| crystal | space group | case | observed | theory | remark | calculated minimum direct energy gap [eV] |
|---|---|---|---|---|---|---|
| (100) tetragonal MgAs2O6 surface | P42/mnm, No. 136 | thickness t = 8.9 Å | - | PBEsol | - | 1.733 |
| IrCoSi2 | P21 | - | - | HSEsol | doubtful: the gap is so narrow that the bands may be crossed or inverted | 0.356 |
| SnGe2SeTe2 | P3m1 | (11-20) surface, 6.4 Å film | - | HSE06 | doubtful: the cell's symmetry or starting geometry may have kept it from a lower structure | 1.224 |
| trigonal ordered Mg0.5Cd0.25Zn0.25O | P3m1, No. 156 | - | - | HSE06 | - | 2.374 |
| (100) tetragonal Li2LuCl5 surface | I4/m, No. 87 | thickness t = 12.1 Å | - | RPBE | - | 3.348 |
| (10-10) WZ InP surface | - | thickness t = 3.6 Å | InP (P63mc): band gap = 1.42 eV (nanostructure, 300 K, photoluminescence) | PBE+D3(BJ) | - | 1.918 |
| chloromagnesite (MgCl2) | - | 2D slab, 2 monolayers | bulk MgCl2 (R-3m): band gap = 9.2 eV | HSE06@PBE | - | 7.312 |
| (11-20) trigonal GaAl3N3P surface | P3m1, No. 156 | thickness t = 8.3 Å | - | r2SCAN | - | 0.963 |